CdHg4Se2Te3 (space group C2/m), at 3 GPa by PET-MAD-S 1.6 (machine-learned potential) => volume 25.3 Å³/atom
SrAg4Zn (space group P-6m2), +2% biaxial strain in the (0001) plane by HISS => volume 22.3 Å³/atom
HfZrSbP (space group P-6m2) by PET-MAD-S 1.6 (machine-learned potential) => volume 20.9 Å³/atom
Mn₂Fe₃Ga₃ (space group Pmmm, #47) by MACE-MPA-0 (machine-learned potential) => volume 12.9 Å³/atom
CoNiSi (space group Pnma), at 20 GPa by r2SCAN meta-GGA => volume 9.7 Å³/atom
RuPb₂ (space group P4/mmm, #123) by DFT (PBEsol) => volume 23.0 Å³/atom
C₇H₉NO₆S (space group P1̄, #2), under 1.5 GPa by rVV10 => volume 8.9 Å³/atom; vs measured: C7H9NO6S (P-1) at ambient pressure: volume 9.66 Å³/atom (293 K, diffraction)
Cr5Cu (space group P4/mmm) by r2SCAN+rVV10 => volume 11.4 Å³/atom